fluorite-type PtIn<sub>2</sub>, ISPIN = 1 by r2SCAN -> volume 21.9 Å³ per atom [experiment: PtIn2 (Fm-3m): volume 21.48 Å³/atom (diffraction)]
Sr2ZnWO6 in P21/c by r2SCAN+rVV10 -> volume 12.4 Å³ per atom [experiment: volume 12.52 Å³/atom (diffraction)]
Ra<sub>7</sub>Co<sub>6</sub>O<sub>19</sub> in C2/m by r2SCAN -> volume 13.9 Å³ per atom
Ag<sub>2</sub>S<sub>2</sub>O<sub>7</sub> in P-1 by r2SCAN+rVV10 -> volume 12.5 Å³ per atom
NiRhP in P4/nmm by r2SCAN -> volume 11.8 Å³ per atom
SrSn<sub>3</sub> in R-3m by r2SCAN+rVV10 -> volume 28.7 Å³ per atom
GdCu<sub>9</sub>In<sub>2</sub> in P4/mbm by r2SCAN -> volume 14.5 Å³ per atom
Bi<sub>2</sub>MgSnO<sub>6</sub> in P2<sub>1</sub>/c by r2SCAN -> volume 12.8 Å³ per atom
monoclinic FePO<sub>4</sub> in P2<sub>1</sub>/c by HSE06 -> volume 14.0 Å³ per atom [experiment: volume 13.69 Å³/atom (295 K, diffraction)]
La<sub>3</sub>RuSn in Pm by r2SCAN -> volume 30.6 Å³ per atom
MgPt<sub>2</sub>Ge in P6<sub>3</sub>/mmc by r2SCAN -> volume 16.6 Å³ per atom
Ag3GeP7 in P21/m by r2SCAN -> volume 19.2 Å³ per atom
AgBi<sub>2</sub>Te<sub>4</sub> in R-3m by r2SCAN+rVV10 -> volume 31.1 Å³ per atom
RbZn4P3 in R-3m by r2SCAN -> volume 20.6 Å³ per atom [experiment: RbZn4P3 (P4/mmm): volume 20.74 Å³/atom (200 K, diffraction)]
Cu3AsSeS3 in Cm by HSE06 -> volume 19.2 Å³ per atom
NaCu<sub>7</sub>P<sub>16</sub> in P1 by r2SCAN -> volume 16.5 Å³ per atom
Lu15InO16Se8 in Cm by r2SCANh -> volume 16.2 Å³ per atom
Al<sub>8</sub>GeO<sub>14</sub> in Pmc2<sub>1</sub> by r2SCAN -> volume 11.5 Å³ per atom
CoGa2Se4 in P-3m1 by r2SCAN+rVV10 -> volume 22.1 Å³ per atom
Ba2BiTaO6 in C2/m by r2SCAN -> volume 15.8 Å³ per atom
MoGa<sub>31</sub>Sb<sub>24</sub>As<sub>8</sub> in Cm by r2SCAN+rVV10 -> volume 26.9 Å³ per atom
Hf<sub>2</sub>Te in P6<sub>3</sub>/mmc by r2SCAN -> volume 23.5 Å³ per atom
NbMnPd<sub>6</sub> in P4/mmm by r2SCAN -> volume 15.1 Å³ per atom
ZnSbO<sub>2</sub>Cl in P2<sub>1</sub>/m by r2SCAN+rVV10 -> volume 16.1 Å³ per atom